We ran PET-OMat-S (machine-learned potential) on Sn4Cu4Pt3NiSc4 (P-43m) (+1% biaxial strain in the (001) plane) and found that its volume is 17 Å³ per atom.
When MnTcF6 (Fm-3m) (no spin) is calculated with GGA-PBEsol, the volume is 14 Å³ per atom.
We ran GGA-PBEsol on CuSiP2 (I-42d) and found that its volume is 18 Å³ per atom.
When C28H12F4N4O2S2 (P-1) (at 1 GPa) is calculated with PET-MAD-S 1.6+D3(BJ) (machine-learned potential), the volume is 10 Å³ per atom. Experiment gives C28H12F4N4O2S2 (P-1) at ambient pressure a volume of 11.58 Å³/atom (298 K, diffraction).